DFT results

LDA run on TaAsBr in R3m, sheet, 4 layers (remark: doubtful) finished: electron work function = 3.91 eV
r2SCAN+D3(BJ)-ATM run on monoclinic Sb4S3Te3 in Cm, #8, two-dimensional crystal, 3 layers (remark: doubtful) finished: electron work function = 5.90 eV
PBE+D3(BJ) run on trigonal TiSSe in P3m1, #156, two-dimensional crystal, 4 layers (remark: doubtful) finished: electron work function = 5.40 eV
GGA-PBE run on tetragonal WGeSi (110) surface in I4mm, #107, 11.6 Å film finished: electron work function = 4.34 eV
GGA-PBEsol run on AgCu2Sn in P21/m, (010) surface, 9.0 Å film finished: electron work function = 4.58 eV
r2SCAN+rVV10 run on rhombohedral Zn2NCl in R3m, #160, two-dimensional crystal, 3 layers (remark: doubtful) finished: electron work function = 3.55 eV
rVV10 run on Ni2In3, (0001) film, about 11 Å thick finished: electron work function = 4.35 eV
RPBE run on AuGa, thin (001)-oriented layer, about 13 Å thick finished: electron work function = 3.96 eV
GGA-PBEsol run on rocksalt HfN (001) surface, 6.8 Å film finished: electron work function = 2.40 eV; vs measured: HfN (Fm-3m): work function = 3.7 eV
GGA-PBEsol run on rhombohedral Mo2N (11-20) surface in R-3m, #166, 4.3 Å film finished: electron work function = 4.08 eV; vs measured: Mo2N (phase not stated): work function = 5.33 eV
r²SCAN run on rhombohedral TiHfCN (11-20) surface in R3m, #160, 7.9 Å film finished: electron work function = 3.21 eV
GGA-PBEsol run on orthorhombic Ni2Si (100) surface, 7.4 Å film finished: electron work function = 4.76 eV; vs measured: Ni2Si (Pnma): work function = 4.94 eV
GGA-PBEsol run on C14 Laves phase TaCo2 (10-10) surface, 8.1 Å film finished: electron work function = 4.39 eV
GGA-PBE run on VMnP in P4/nmm, (100) surface, 8.7 Å film (remark: doubtful) finished: electron work function = 4.34 eV
LDA run on tetragonal WTiO4 (100) surface in I-4m2, #119, 3.9 Å film finished: electron work function = 4.53 eV
GGA-PBE run on Co2FeAl in P4/mmm, (110) surface, 8.1 Å film finished: electron work function = 4.76 eV
LDA run on Na3Bi, thin (110)-oriented layer, about 13 Å thick, with Au for the outermost Na finished: electron work function = 3.79 eV
GGA-PBEsol run on Ni3In2Bi2 in C2/m, (001) surface, 5.1 Å film finished: electron work function = 4.20 eV
GGA-PBE run on tetragonal LaPd2As2 (100) surface in I4/mmm, #139, 12.7 Å film finished: electron work function = 3.70 eV
rev-vdW-DF2 run on WC-type NbN in P-6m2, (11-20) surface, 7.3 Å film finished: electron work function = 4.33 eV; vs measured: NbN (phase not stated): work function = 3.92 eV
r²SCAN run on tetragonal ZrCuSi2 (100) surface in P4/nmm, #129, 5.5 Å film finished: electron work function = 4.32 eV
r²SCAN run on P, Zn substituting for P in a sheet, 1 in 32 finished: electron work function = 5.83 eV
GGA-PBEsol run on hexagonal FeTe (11-20) surface in P6_3/mmc, #194, 8.0 Å film finished: electron work function = 4.60 eV; vs measured: FeTe (P4/nmm): work function = 4.43 eV (film, 10 layers, (001) face, UPS)
rSCAN run on Rh3Si2, thin (0001)-oriented layer, about 10 Å thick finished: electron work function = 4.65 eV